DFT results

[PET-MAD-S 1.6+D3(BJ) (machine-learned potential)] niobium(IV) chloride [C2/m, no. 12]: V/N = 24.5 Å³ per atom; vs observed: volume 24.57 Å³/atom (diffraction)
[DFT (PBE)] Sc₂TaNbN₄ [P6̄m2, no. 187] (remark: doubtful): Voigt–Reuss–Hill shear modulus = 189.6 GPa, aggregate Young's modulus Y (VRH) = 460.1 GPa, C11 = 523.9 GPa, C12 = 151.1 GPa, C13 = 129.6 GPa, C33 = 542.3 GPa
[r2SCAN meta-GGA] gallium bismide, (110) film, ≈9 Å thick, Bi → Sb substitution at the outermost Bi sites: electron affinity (EA) = 4.13 eV
[DFT (PBEsol)] Si2GeSn [P-6m2], neutral Si vacancy (next to 4 Si), 32-atom cell: density of states within about 0.4 eV of the Fermi energy = 0.195 states/eV per atom
[PBEsol+D3(BJ)] CuPt-ordered Ga2PAs [R3m], (11-20) surface, 7.8 Å film (remark: doubtful: it includes the strain energy of another functional's geometry): surface energy σ = 1.07 J/m2
[SevenNet-l3i5+D3(BJ) (machine-learned potential)] Sn₂GeSiO₈ [P1̄, no. 2]: bulk modulus B0 = 202 GPa
[DFT (PBE)] NiAs-type SnCu(101̄0) [P6₃/mmc, no. 194], 3.6 Å thick: surface energy σ = 0.61 J/m2
[rSCAN] alpha-quartz silicon(IV) oxide (remark: doubtful: it includes the strain energy of another functional's geometry): ΔHf = -3.07 eV per atom; vs observed: formation enthalpy -3.1471 eV/atom (alpha quartz)